Simulation summary

[mBJ] wurtzite aluminium nitride [P6_3mc, No. 186], neutral hydrogen interstitial (H_i), 48-atom supercell: M_tot per cell = 1 Bohr magnetons, maximum local spin moment = 0.377 Bohr magnetons
[PBEsol+D3(BJ)] monoclinic KO3Cl [P21/m]: ΔH_f = -0.86 eV per atom [measured: formation enthalpy = -397.7 kJ/mol, or -0.8244 eV/atom (298.15 K, National Bureau of Standards evaluation of thermochemical measurements)]
[HSE03] orthorhombic SnO2 (tin(IV) oxide) [Pbca, No. 61], (010) surface, 14.5 Å thick: electron affinity = 6.40 eV [measured: SnO2 (P42/mnm): electron affinity = 4.8 eV]
[GGA-PBE] W3MoSi8 [Cmmm], Al substituting for Si (next to 1 Mo, 5 Si and 4 W), 1 in 24: mean density of states in a window of roughly ±0.4 eV centred on E_F = 0.159 states/eV per atom
[GGA-PBEsol] rhombohedral Pb2SSe(11-20) surface [R-3m, No. 166], 8.5 Å thick: surface formation energy = 0.36 J/m²
[GGA-PBEsol] GeBiSbTe4, Hf substituting for Sb in a sheet, 1 in 4: calculated largest energy gap near the Fermi level = 0.338 eV, calculated energy gap between occupied and unoccupied states = 0.000 eV
[GGA-PBEsol] Si3Ge7 [R3m]: a-axis length = 3.966 Å, unit-cell edge length c = 48.52 Å
[GGA-PBE] ε-Au3In(100) surface, 9.4 Å thick (remark: doubtful: it includes the strain energy of another functional's geometry): surface formation energy = 0.53 J/m²
[GGA-PBEsol] Y2Sc4InN7 [I4mm]: a-axis length = 3.271 Å, unit-cell edge length c = 32.38 Å
[SevenNet-l3i5 (machine-learned potential)] rhombohedral ScAlInGaO6 [R3, No. 146]: bulk elastic modulus = 184 GPa
[AM05] Co2Ni3Si10 [Immm]: mean density of states in a window of roughly ±0.4 eV centred on E_F = 0.164 states/eV per atom
[GGA-PBE] GaAlN2 [P3m1], neutral Ga interstitial, 36-atom cell: largest displacement of a host atom = 0.876 Å
[HSE06@PBE] zinc-blende SnC [F-43m], (110) surface, 5.3 Å film, hydrogen-capped: electron affinity = 2.09 eV
[PBE+D3(BJ)] trigonal W2Mo2S3Se5 [P3m1, No. 156], chromium atom occupying a molybdenum lattice site (Cr_Mo) (site 1 of 2), site fraction 1/6 (remark: doubtful): a-axis length = 3.221 Å, unit-cell edge length c = 24.97 Å, average nearest-neighbor distance at the 6-coordinate dopant site = 2.386 Å, relative change in volume per atom = -0.680 %
[MACE-MPA-0 (machine-learned potential)] TiW4 [C2/m]: shear modulus (VRH average) = 117.1 GPa, Young's modulus (Voigt–Reuss–Hill average) = 310.4 GPa
[r²SCAN+D3(BJ)] WSSe [P-3m1], As substituting for Se, 1 in 8: a-axis length = 3.245 Å, unit-cell edge length c = 12.56 Å, average nearest-neighbor distance at the 3-coordinate dopant site = 2.538 Å, relative change in volume per atom = -0.733 %
[GGA-PBEsol] cubic Ti4CN3 [Pm-3m, No. 221], neutral titanium monovacancy (V_Ti) (next to 2 C and 4 N), 32-atom supercell, elemental reference states: formation enthalpy = 5.25 eV
[vdW-DF] monoclinic In4Te2SeS [Pm, No. 6] (remark: doubtful: the gap is so narrow that the bands may be inverted): orientationally averaged effective hole mass (harmonic average) = 0.153 mₑ
[SevenNet-l3i5 (machine-learned potential)] chalcopyrite CuGaSe2 [I-42d]: ΔH_f = -0.48 eV per atom [measured: formation enthalpy = -316.6 kJ/mol, or -0.8203 eV/atom]
[r²SCAN] orthorhombic In5NP3As(010) surface [Imm2, No. 44], 6.1 Å thick: surface formation energy = 0.77 J/m²
[rSCAN] Pb5S4Se [C2/m], (010) surface, 4.3 Å film (remark: doubtful: it includes the strain energy of another functional's geometry): surface formation energy = 0.21 J/m²
[GGA-PBEsol] Rh, (110) film, about 8 Å thick, with Ni for the outermost Rh: net magnetization = 0.40 μB per atom
[LDA] TiSi2 (titanium disilicide), film, in (001) orientation,, roughly 9 Å in thickness, outermost Ti sites occupied by Hf: workfunction = 3.87 eV
[PBE+rVV10L] orthorhombic Ge2SSe [Pmc2_1, No. 26], nanosheet, 4-layer (remark: doubtful): electron effective mass m* = 0.41 mₑ
[GGA-PBEsol] Sn4Se7S [R3m]: mixing energy relative to SnS2 and SnSe2 in the Fd-3m structure = 1.976 meV atom⁻¹
[SevenNet-l3i5 (machine-learned potential)] triclinic Zr4TaNbW2C8 [P-1, No. 2]: speed of sound (shear waves, polycrystal) = 3.924 km/s, θ_D from the mean sound velocity = 569.2 K
[GGA-PBE] tetragonal LaSbTe(100) surface [P4/nmm, No. 129], 11.1 Å thick: nearest-neighbor distance averaged over all atoms = 3.146 Å, extent of the slab's atomic coordinates along the surface normal = 9.111 Å, shortest interatomic contact = 3.040 Å
[PET-OMat-S (machine-learned potential)] trigonal PbBr2 (plumbous bromide) [P3m1, No. 156], neutral bromine monovacancy (V_Br) (site 2 of 6), Br-rich case, periodic cell with 36 atoms (remark: doubtful: it includes the strain energy of another functional's geometry): formation enthalpy = 2.45 eV
[GGA-PBE] orthorhombic ScVGe4 [F222, No. 22]: a-axis length = 5.094 Å, unit cell dimension b = 8.719 Å, unit-cell edge length c = 8.925 Å, density ρ = 6.475 g/cm^3, nearest-neighbor distance averaged over all atoms = 2.669 Å, shortest interatomic contact = 2.668 Å
[GGA-PBE] SrFe2As2 [I4/mmm] (remark: doubtful): mean density of states in a window of roughly ±0.4 eV centred on E_F = 0.748 states/eV per atom
[GGA-PBE] tetragonal PtCuTe2 [P4/mmm, No. 123]: mean density of states in a window of roughly ±0.4 eV centred on E_F = 0.539 states/eV per atom
[LDA] orthorhombic Sn2SiGeO8 [Immm, No. 71] (remark: doubtful: it includes the strain energy of another functional's geometry): mixing energy relative to SnGeO4 and SnSiO4 in the Immm structure = -9.759 meV atom⁻¹